Simulation summary

When Mg3BN3 (P63/mmc) is measured, the volume is 12.46 Å³/atom (diffraction). PBEsol gives Mg3BN3 (P63/m) a mean atomic volume of 10.1 Å³/atom.
r²SCAN gives SrHfPd2 (P4/mmm) an average DOS within approximately ±0.2 eV of the Fermi level of 0.569 states/eV per atom and a mean Fermi velocity ⟨vF⟩ of 4.656 10⁵ m/s.
r²SCAN gives InAl2PAs2 (P3m1) a VRH shear modulus G of 40.15 GPa, an E_VRH of 101.9 GPa, a c11 of 133.9 GPa, a c12 of 46.10 GPa and a c13 of 38.57 GPa.
r²SCAN predicts that BaSrLaNbO6 (Cm) (remark: doubtful: the cell and its end members may not have kept one structure) has an E_mix (ref. Ba2LaNbO6 and Sr2LaNbO6, both C2/m) of 5.012 meV/atom.